Calculated properties

Formula	Symmetry	System	Functional	Remark	Result	observed
Ga3N2As	P3m1	-	r2SCAN	-	average DOS within approximately ±0.2 eV of the Fermi level 0.086 states/eV per atom	-
TaPtGe	P4/nmm	at 4 GPa	r2SCAN	-	average DOS within approximately ±0.2 eV of the Fermi level 0.641 states/eV per atom	-
L12 Ni3Mn	-	-	r2SCAN	-	average DOS within approximately ±0.2 eV of the Fermi level 0.453 states/eV per atom; mean Fermi speed 4.253 10⁵ m/s; DOS spin polarization near E_F -29.08 %; maximum local spin moment 3.564 Bohr magnetons	ordered moment 3.18 μB (Cu3Au type, ordered, for Mn, 298 K, neutron diffraction)
In	I4/mmm	at 4 GPa	PBE	-	average DOS within approximately ±0.2 eV of the Fermi level 0.437 states/eV per atom; mean Fermi speed 15.31 10⁵ m/s; free-carrier plasma energy averaged over all directions 10.91 eV; unscreened plasma energy in the basal plane 11.12 eV; c-axis Drude plasma frequency 10.47 eV; orientation-averaged ρλ product 6.827 10⁻¹⁶ Ω m²	In (I4/mmm) at ambient pressure: plasma energy 10.9 eV (unrestricted Drude plus two-Lorentz fit)
Ti3Co3GeSi2	#174	-	WC	-	average DOS within approximately ±0.2 eV of the Fermi level 0.750 states/eV per atom	-
AgInSn	#156	-	revPBE	-	average DOS within approximately ±0.2 eV of the Fermi level 0.438 states/eV per atom; mean Fermi speed 9.710 10⁵ m/s	-
Zr6FeTe2	#189	-	PBE	-	average DOS within approximately ±0.2 eV of the Fermi level 0.830 states/eV per atom	-
ZrCuSiAs	#129	(001) in-plane biaxial strain of +1%	r2SCAN	-	average DOS within approximately ±0.2 eV of the Fermi level 0.157 states/eV per atom; strain energy per atom 2.394 meV atom⁻¹; mean in-plane stress σ_∥ (positive = tensile) 2.440 GPa	-
TiIrPd2Si4	#6	+2% biaxial strain parallel to (001), zero out-of-plane strain	r2SCAN	-	average DOS within approximately ±0.2 eV of the Fermi level 0.270 states/eV per atom	-
L12 Ni3Fe	#221	-	r2SCAN	-	average DOS within approximately ±0.2 eV of the Fermi level 0.562 states/eV per atom; mean Fermi speed 4.109 10⁵ m/s; DOS spin polarization near E_F -56.67 %; maximum local spin moment 3.124 Bohr magnetons	ordered moment 2.97 μB (for Fe, neutron diffraction)
LaMnSi2	#123	-	PBE	-	average DOS within approximately ±0.2 eV of the Fermi level 0.793 states/eV per atom; mean Fermi speed 3.006 10⁵ m/s	-
ZrNbSi2	#47	external pressure of 2.5 GPa	r2SCAN	-	average DOS within approximately ±0.2 eV of the Fermi level 0.513 states/eV per atom	-
rock-salt titanium(III) nitride	-	-	PBEsol	-	average DOS within approximately ±0.2 eV of the Fermi level 0.403 states/eV per atom; mean Fermi speed 7.327 10⁵ m/s; G_H 199.4 GPa; modulus of elasticity (Hill average) 489.9 GPa; single-crystal elastic constant C11 640.1 GPa; single-crystal elastic constant C12 131.1 GPa	shear modulus 192 GPa (cubic), Young's modulus 440 GPa, C11 631 GPa (cubic), C12 165 GPa (cubic)
Al2SbP	#166	-	PBE	-	average DOS within approximately ±0.2 eV of the Fermi level 0.384 states/eV per atom; mean Fermi speed 8.594 10⁵ m/s; free-carrier plasma energy averaged over all directions 6.540 eV; unscreened plasma energy in the basal plane 6.830 eV; c-axis Drude plasma frequency 5.915 eV; orientation-averaged ρλ product 11.21 10⁻¹⁶ Ω m²	-
ZrTaC2	#166	-	revPBE	-	average DOS within approximately ±0.2 eV of the Fermi level 0.286 states/eV per atom; mean Fermi speed 7.236 10⁵ m/s	-
HfSnSe2Te2	-	sheet, -1.5% biaxial strain in its plane	PBE	-	average DOS within approximately ±0.2 eV of the Fermi level 0.256 states/eV per atom; mean in-plane 2D stress (positive = tensile) -1.015 N/m	-
W3Mo5	#10	-	SCAN	doubtful	average DOS within approximately ±0.2 eV of the Fermi level 0.459 states/eV per atom	-
Ga3BP3Sb	P3m1	-	PBE	-	average DOS within approximately ±0.2 eV of the Fermi level 0.149 states/eV per atom	-
WTiC2	#25	-	PW91	-	average DOS within approximately ±0.2 eV of the Fermi level 0.820 states/eV per atom; mean Fermi speed 2.658 10⁵ m/s	-
Ge5Si2C3	R3m	+3.6% shear strain between [0001] and [11-20]	r2SCAN	-	average DOS within approximately ±0.2 eV of the Fermi level 0.163 states/eV per atom	-
TaNbN2	#156	using the TaWN2 cell parameters	PBEsol	-	average DOS within approximately ±0.2 eV of the Fermi level 0.222 states/eV per atom; mean Fermi speed 2.607 10⁵ m/s	-
HfZr4N5	#87	(100) in-plane biaxial strain of +3.6%	WC	-	average DOS within approximately ±0.2 eV of the Fermi level 0.334 states/eV per atom	-
TiNbGe4	#22	(001) in-plane biaxial strain of -4.5%	PBE	-	average DOS within approximately ±0.2 eV of the Fermi level 0.342 states/eV per atom; strain energy per atom 60.61 meV atom⁻¹; mean in-plane stress σ_∥ (positive = tensile) -13.65 GPa	-
TaWTi2Si4	#25	(100) in-plane biaxial strain of +2%	PBEsol	-	average DOS within approximately ±0.2 eV of the Fermi level 0.505 states/eV per atom; strain energy per atom 8.292 meV atom⁻¹; mean in-plane stress σ_∥ (positive = tensile) 3.941 GPa	-
Pt2CdCoO4	#10	-	LDA	doubtful: the average over energy may be far from the value at the Fermi level itself, and can even change the other way	average DOS within approximately ±0.2 eV of the Fermi level 0.584 states/eV per atom	-
TiW2NbSi4	#25	[010] axis strained uniaxially by -1%	rev-vdW-DF2	-	average DOS within approximately ±0.2 eV of the Fermi level 0.513 states/eV per atom; strain energy per atom 0.751 meV atom⁻¹; uniaxial stress (+ tensile, − compressive) -1.239 GPa	-
Cr4MnFeB4	#83	[001] axis strained uniaxially by -0.75%	PBEsol	-	average DOS within approximately ±0.2 eV of the Fermi level 0.760 states/eV per atom; DOS spin polarization near E_F 0.53 %; maximum local spin moment 1.456 Bohr magnetons; strain energy per atom 0.548 meV atom⁻¹; uniaxial stress (+ tensile, − compressive) -2.770 GPa	-
FeCo4	C2/m	+3% uniaxial strain along [100]	optB88-vdW	-	average DOS within approximately ±0.2 eV of the Fermi level 1.050 states/eV per atom; DOS spin polarization near E_F -65.89 %; maximum local spin moment 2.546 Bohr magnetons	-
TaFePb2Si2	C2/m	-	WC	-	average DOS within approximately ±0.2 eV of the Fermi level 0.590 states/eV per atom; DOS spin polarization near E_F -24.05 %; maximum local spin moment 2.448 Bohr magnetons	-
tetragonal ferrous telluride	#129	-	r2SCAN+rVV10	-	average DOS within approximately ±0.2 eV of the Fermi level 0.572 states/eV per atom; mean Fermi speed 3.995 10⁵ m/s; DOS spin polarization near E_F 25.19 %; maximum local spin moment 2.585 Bohr magnetons	ordered moment 2 μB (for Fe, approximate, slightly off-stoichiometric)
Nb4AsP3	#5	(001) in-plane biaxial strain of +2.4%	vdW-DF-cx	-	average DOS within approximately ±0.2 eV of the Fermi level 0.158 states/eV per atom	-
HfZrSe2Te2	P-3m1	-	rev-vdW-DF2	-	average DOS within approximately ±0.2 eV of the Fermi level 0.266 states/eV per atom	-